{"formula": "triclinic CuC2N2S2", "sg": "P-1, no. 2", "experiment": "volume = 17.25 Å³/atom (300 K, diffraction)", "xc": "PBE+D3(BJ)", "V/N [Å3/atom]": 16.8}
{"formula": "orthorhombic TaW2MoS8", "sg": "Pmm2, no. 25", "case": "+2.4% strain applied along the [100] axis", "xc": "PBE+D3(BJ)", "density of states within about 0.4 eV of the Fermi energy [states/eV per atom]": 0.218, "total energy per atom referenced to zero strain [meV atom⁻¹]": 6.398, "σ_uniaxial (tensile > 0) [GPa]": 4.850}
{"formula": "orthorhombic SnSi2Ge3", "sg": "Imm2, no. 44", "case": "-2% strain applied along the [010] axis", "xc": "LDA", "lowest zone-center optical phonon frequency (negative if imaginary) [1/cm]": 60.81}
{"formula": "rhombohedral CdIn4As4S", "sg": "R3m, no. 160", "xc": "r2SCAN", "mass per unit volume [g/cm³]": 5.363, "mean NN distance [Å]": 2.602, "lattice parameter a [Å]": 4.296, "unit cell dimension c [Å]": 52.49, "mean bond length between the In site and its 4 nearest neighbours [Å]": 2.628}
{"formula": "cubic perovskite BaFeO3", "experiment": "saturation moment per atom = 0.7 μB (cubic perovskite, powder, in a saturating field, magnetisation)", "xc": "PBEsol", "magnetic moment per atom [μB per atom]": 0.70}
{"formula": "YSc7N8", "sg": "P2/m", "xc": "r2SCAN", "remark": "doubtful: the gap is so narrow that the bands may be inverted", "hole eff. mass (directional harmonic avg.) [mₑ]": 0.344}
{"formula": "trigonal GaAlN2", "sg": "P3m1, no. 156", "xc": "LDA", "V/N [Å3/atom]": 10.7}
{"formula": "hexagonal ZrVS4", "sg": "P-6m2, no. 187", "xc": "HSE03", "maximum atom-resolved spin moment [μ_B]": 1.181}